First-principles data

Na<sub>3</sub>BaLuSe<sub>4</sub> [P-43m] | PET-MAD-S 1.6 (machine-learned potential) | atomic volume 33.0 Å3/atom
bismuth selenide [Pnma], -1.5% (010) biaxial strain | GFN1-xTB (tight binding) | atomic volume 24.8 Å3/atom [measured: unstrained Bi2Se3 (Pnma): volume = 28.11 Å³/atom (diffraction)]
PbSn4Se5 [I4/mmm] | DFT (PBE) | atomic volume 28.2 Å3/atom
ordered Hg<sub>0.5</sub>Cd<sub>0.5</sub>Se [P3m1], under 1 GPa pressure | LAK | atomic volume 30.3 Å3/atom